* orthorhombic Bi2Ca4SrO2 (No. 25): WC computed band gap 0.49 eV
* monoclinic IrFeV4Ta2 (No. 6), -0.5% uniaxial strain along [010]: GGA-PBEsol computed band gap 0.00 eV
* trigonal B2PAs (No. 156), +2.4% biaxial strain in the (0001) plane, other dimensions held: GW (G0W0@PBE) computed smallest valence-to-conduction band gap at the same k-point 2.768 eV
* tetragonal BiGa2Sb (No. 115), P-4m2 order with 33% unlike pairs: ωB97X computed band gap 2.40 eV
* tetragonal AgNi5P (No. 123): r²SCAN D(E) averaged from about 0.2 eV below to about 0.2 eV above E_F 0.935 states/eV per atom
* triclinic C4Cl4S3 (No. 2): PBE0 computed band gap 3.94 eV
* monoclinic Tb3TlRb2S6 (No. 12), at 1 GPa: HISS net magnetic moment μ 1.50 μ_B/atom
* tetragonal Ta2AlScO8 (No. 82): r²SCAN theoretical density 7.602 g/cm^3, average nearest-neighbor distance 1.885 Å, unit-cell parameter a 4.885 Å, cell parameter along the c axis 10.28 Å, Sc-site bond length averaged over the 8 nearest neighbours 2.237 Å
* monoclinic C7H8P4Te (No. 4): r2SCAN+D3(BJ) computed band gap 0.48 eV
* rhombohedral SbSnPS6 (No. 146): r²SCAN formation energy from the elements -0.14 eV/atom
* rhombohedral Ga3Se3S (No. 166): TM D(E) averaged from about 0.4 eV below to about 0.4 eV above E_F 0.265 states/eV per atom
* cubic Mn4MoTi (No. 216), -0.8% biaxial strain in the (001) plane: MACE-MPA-0 (machine-learned potential) E_strain 1.200 meV atom⁻¹, half-trace of the in-plane stress tensor (compression negative) -1.926 GPa
* ZrFeRu4 (F-43m), on the lattice of ZrFeCo4: PBEsol+DMFT max. long-lived d moment (PM state) 2.339 Bohr magnetons, maximum instantaneous local moment of a d shell 2.667 Bohr magnetons
* tetragonal TaYN2O (No. 99), at 10 GPa: r²SCAN computed band gap 1.19 eV [lab value: TaYN2O (alloy, Pnma) at ambient pressure: band gap = 2.1 eV (diffuse reflectance)]
* Pt2Mo-type Ni2V: HSE average volume per atom 11.0 A^3/atom [lab value: volume = 11.57 Å³/atom (diffraction)]
* orthorhombic Ga2SeTe2 (No. 44), +2.25% uniaxial strain along [100]: GLLB-SC average electron effective mass 0.16 mₑ